Computed values

crystal; symmetry; system; functional; remark; result; expt.
zinc-blende TaC(1 1 0) surface; -; thickness t = 8.5 Å; rev-vdW-DF2; -; work function 4.4 eV; TaC (Fm-3m): work function = 3.8 eV
NbW2SnS8; P-6m2; neutral S vacancy (site 1 of 4), 36-atom cell, from the pure elements; LAK; doubtful: it includes the strain energy of another functional's geometry; formation energy 3.5 eV; -
CrSe(11-20) surface; #194; thickness t = 7.4 Å; DFT (PBEsol); not the ground state; "density of states within about 0.4 eV of the Fermi level 0.732 states/eV per atom; spin polarisation near the Fermi level 34.18 %; largest spin moment on one atom 3.256 μB"; -
zinc-blende InSb(1 1 0) surface; -; thickness t = 6.9 Å; DFT (PBE); -; ionization potential 4.5 eV; ionisation energy = 4.77 eV (single crystal, (110) face, 300 K, p-type, 5e14 cm-3, photoelectric emission)
AuCuSnBi; P3m1; (11-20) surface, 8.7 Å film; DFT (PBEsol); -; surface energy 0.7 J/m²; -
PtSn3Se2S6; #166; -; PET-OMat-S (machine-learned potential); -; "shear modulus (Hill average) 24.13 GPa; Young's modulus (Hill average) 60.12 GPa; elastic constant C11 67.31 GPa; elastic constant C12 21.56 GPa; elastic constant C13 22.20 GPa; elastic constant C33 92.14 GPa"; -
ordered Ta0.5Nb0.5Te4; #89; -; DFT (PBE); -; bulk modulus 32 GPa; -
SnSi2Ge3; P3m1; -; DFT (PBEsol); -; "lattice constant a 4.049 Å; lattice constant c 9.956 Å; density 4.615 g/cm³; mean distance to the nearest neighbour 2.431 Å; shortest distance between two atoms other than H 2.383 Å"; -
BiNa3O4; #13; neutral point defect V_Na (site 3 of 3), 32-atom cell, chemical potentials of the pure elements; MACE-MPA-0 (machine-learned potential); -; formation energy 3.5 eV; -
hexagonal diamond Sn; #194; -; r2SCAN meta-GGA; -; volume 35 Å³ per atom; Sn (I41/amd): volume = 27.05 Å³/atom (diffraction)
MoWSe2Te2; #156; neutral point defect Mo_Te (next to 3 Mo), calculated in a cell of 24 atoms; DFT (PBE); -; "net spin moment of the cell 2 μB; largest spin moment on one atom 1.734 μB"; -
AlB2-type NbB2(11-20) surface; #191; thickness t = 7.7 Å; DFT-LDA; doubtful; density of states within about 0.2 eV of the Fermi level 0.252 states/eV per atom; -
ordered Sn0.125Si0.875; #160; neutral point defect Sn_i, calculated in a cell of 32 atoms; DFT (PBEsol); -; largest shift of a host atom 2.200 Å; -
ordered Sn0.5Ge0.5N(0 1 0) surface; #46; thickness t = 3.9 Å; HSE06@PBE; -; calculated band gap 1.9 eV; -
Si2COS; #9; neutral point defect V_C, 30-atom cell, chemical potentials of the pure elements; MACE-MPA-0 (machine-learned potential); -; formation energy 0.8 eV; -
C; #166; 2D form, 3-layer slab; DFT-LDA; -; work function 4.5 eV; C (graphene, P63/mmc): work function = 4.34 eV (monolayer, film)
Sn2GeSe6; #12; neutral point defect Ge_Sn, 27-atom cell, chemical potentials of the pure elements; PBEsol+D3; doubtful: it includes the strain energy of another functional's geometry; formation energy 0.7 eV; -
SnGeSi3; R3m; -; DFT (PBE); -; density of states within about 0.4 eV of the Fermi level 0.057 states/eV per atom; -
Na6S5O; #157; neutral point defect V_Na (11-fold site), 36-atom cell, chemical potentials of the pure elements; DFT (PBEsol); -; formation energy 2.0 eV; -
orthorhombic SnCa2; -; point defect Sr_Ca (4-fold site), 1 out of 16; HSE06 hybrid DFT; doubtful: the step to a band edge, which was taken from another method's bands, may not hold here; calculated gap between filled and empty levels 0.000 eV; -
Bi2Ca(0 0 1) surface; #63; thickness t = 9.1 Å; PBEsol+D3(BJ); -; work function 3.6 eV; -
BiFe2AlO6; R3; Sn substituting for Fe (site 1 of 2), 1 in 8; r2SCAN meta-GGA; doubtful: it includes the strain energy of another functional's geometry; substitution energy 0.5 eV; -
Al2GaAs3(11-20) surface; #156; thickness t = 8.0 Å; DFT (PBEsol); -; surface energy 0.8 J/m²; -
NiMnCl2Br2; #12; 2D form, 1-layer; rVV10; -; cleavage energy 0.3 J/m²; -